PET-OMAD-S (machine-learned potential) run on titanium monosilicide [Cmmm, #65], -1% uniaxial strain parallel to [001] finished: cell volume per atom = 14.1 Å3/atom
PBE run on ZrAl2SrO6 [P4/mmm, #123], at 2 GPa finished: cell volume per atom = 10.2 Å3/atom
PBEsol run on HZO [I-4m2, #119] finished: cell volume per atom = 14.0 Å3/atom
PBE+D3(BJ) run on GaAl2Sb3 [P3m1] finished: cell volume per atom = 29.3 Å3/atom
PBEsol run on Cd3SbAs [Cmme, #67], at 3 GPa finished: cell volume per atom = 25.2 Å3/atom
PBE run on Al3ZnNi3Fe [P4mm, #99] finished: cell volume per atom = 12.0 Å3/atom
r²SCAN+D3(BJ) run on Mo2W2S7Se [P3m1, #156] finished: cell volume per atom = 18.2 Å3/atom
PET-MAD-S 1.6 (machine-learned potential) run on rubidium triiodide [I4/mmm, #139] finished: cell volume per atom = 43.3 Å3/atom
PET-OMat-S (machine-learned potential) run on wurtzite beryllium oxide finished: cell volume per atom = 7.1 Å3/atom; vs experiment: volume = 6.90 Å³/atom (diffraction)
PBE run on In6Ni6Ho [P6/mmm, #191] finished: cell volume per atom = 16.8 Å3/atom
MACE-MPA-0 (machine-learned potential) run on WMoGeSi3 [P4mm] finished: cell volume per atom = 13.9 Å3/atom
r2SCAN run on Ti3N2O3 [Cm, #8], (010)-plane biaxial strain: -1% finished: cell volume per atom = 11.3 Å3/atom
PBE run on Mn6ScGe6 [P6/mmm, #191], +1% uniaxial strain parallel to [1-100] finished: cell volume per atom = 14.2 Å3/atom; vs experiment: unstrained Mn6ScGe6 (P6/mmm): volume = 14.33 Å³/atom (diffraction)
PET-OMat-S (machine-learned potential) run on Zn4CdS5 [P3m1, #156] finished: cell volume per atom = 21.3 Å3/atom
PBE run on NbVO4 [P-421m, #113], (100)-layered antiferromagnetic order finished: cell volume per atom = 11.1 Å3/atom
r2SCAN run on CaCdMg2Se4 [Cm, #8] finished: cell volume per atom = 29.1 Å3/atom